1. Ca₂LaTaO₆ [No. 148]: AM05 mean atomic volume 14.3 Å³ per atom
2. Ti₂WNi [No. 225], uniaxially strained by +0.5% along [001]: GGA-PBEsol mean atomic volume 14.2 Å³ per atom
3. SrH2CdO2Cl2 [P3m1]: r²SCAN mean atomic volume 16.6 Å³ per atom
4. Y3PdZn2 [P-3m1]: HSE12s mean atomic volume 22.7 Å³ per atom
5. HgZn5S3Se3 [P3m1]: HSE mean atomic volume 22.5 Å³ per atom
6. LiCo2P2 [I4/mmm]: r²SCAN mean atomic volume 12.2 Å³ per atom
7. Cs₂Sn₂Br₂Cl₃I [No. 38]: DFT-LDA mean atomic volume 35.0 Å³ per atom
8. MgZn₃Se₃Te [No. 160]: PET-MAD-S 1.6 (machine-learned potential) mean atomic volume 25.1 Å³ per atom
9. 2H-tungsten(IV) selenide [No. 194], under 4.5 GPa pressure: rev-vdW-DF2 mean atomic volume 19.1 Å³ per atom [expt.: WSe2 (P63/mmc) at ambient pressure: volume = 20.26 Å³/atom (diffraction)]
10. Ag₂CuRu [No. 99]: r²SCAN mean atomic volume 14.8 Å³ per atom
11. Ga₂Al₂BP₅ [No. 160], biaxially strained by +1.5% in the (101̄0) plane: PET-OMat-S+D3(BJ) (machine-learned potential) mean atomic volume 18.8 Å³ per atom
12. SrNi₂As₂ [No. 139], biaxially strained by +3% in the (100) plane: r²SCAN mean atomic volume 19.0 Å³ per atom
13. Ba₄Hf₃SnO₁₂ [No. 123]: DFT-LDA mean atomic volume 13.9 Å³ per atom
14. MgNiCuZn [No. 216], under 2.5 GPa pressure: PET-OMat-S (machine-learned potential) mean atomic volume 13.1 Å³ per atom
15. TaRuSb [No. 216], uniaxially strained by +3.6% along [001]: r²SCAN mean atomic volume 19.7 Å³ per atom
16. RuCoAl [Cmcm], +0.8% biaxial strain in the (001) plane: GGA-PBEsol mean atomic volume 12.7 Å³ per atom
17. In₃PSb₂ [No. 156]: PET-OMat-S (machine-learned potential) mean atomic volume 33.1 Å³ per atom
18. Al₅PN₂Sb₂ [No. 44]: GGA-PBEsol mean atomic volume 18.1 Å³ per atom
19. CsRb₂Ir₃S₆ [No. 8], biaxially strained by +2% in the (001) plane: HSE mean atomic volume 22.1 Å³ per atom
20. gamma-H4NBr [P4/nmm]: DFT-LDA mean atomic volume 10.0 Å³ per atom [expt.: volume = 11.70 Å³/atom (diffraction)]
21. α-cadmium diphosphide: MS-PBEl mean atomic volume 23.7 Å³ per atom [expt.: volume = 23.07 Å³/atom (diffraction)]
22. CaYCdAg [No. 216]: TPSS mean atomic volume 25.3 Å³ per atom
23. TlMgYCl6 [P312]: r²SCAN mean atomic volume 30.4 Å³ per atom
24. Zr₄Ta₄Se₃S [No. 107]: r2SCAN+D3(BJ) mean atomic volume 19.5 Å³ per atom
25. SrTl2P2 [P63/mmc]: optPBE-vdW mean atomic volume 29.1 Å³ per atom
26. CsK₂As [No. 225]: SCAN mean atomic volume 34.7 Å³ per atom
27. Ba₂ScVO₆ [No. 225]: HSE mean atomic volume 12.9 Å³ per atom
28. BaMg₄La [No. 216]: LAK mean atomic volume 31.6 Å³ per atom
29. Mn₃Pb [No. 221]: r2SCAN+rVV10 (remark: not the ground state) mean atomic volume 17.8 Å³ per atom
30. wurtzite ZnS [P63mc], at 2 GPa: r²SCAN mean atomic volume 19.1 Å³ per atom [expt.: ZnS (P63mc) at ambient pressure: volume = 19.81 Å³/atom (diffraction)]
31. La₂Fe₂Al₂C [No. 12], biaxially strained by +1.6% in the (001) plane: HSE mean atomic volume 19.5 Å³ per atom
32. Au2AgIn [C2/m]: GGA-PBEsol mean atomic volume 17.8 Å³ per atom